Au4Cu [No. 139]
functional: PBEsol
computed band gap: 0.00 eV

Ni2YZn [No. 166]
functional: HSE06
computed band gap: 0.00 eV

O2Si [No. 20]
functional: B1WC
computed band gap: 7.43 eV
experimental value: O2Si (amorphous, fused silica): band gap 9.0 eV (298 K)

In3AlSbN3 [Pmm2]
functional: r2SCAN
computed band gap: 0.00 eV

Hf2S5SeTi [No. 8], +1.5% strain applied along the [100] axis
functional: LDA
computed band gap: 0.32 eV

V4GaGe [P4/mmm], +1% biaxial strain in the (001) plane
functional: PBEsol
computed band gap: 0.00 eV

CoLa2MnSi6 [No. 38]
functional: HSE06
computed band gap: 0.00 eV

kesterite Cu2CdGeSe4 [I-4]
functional: B1WC
computed band gap: 0.91 eV
experimental value: Cu2CdGeSe4 (tetragonal stannite, I-42m): band gap 1.2 eV (single crystal, 300 K, optical absorption)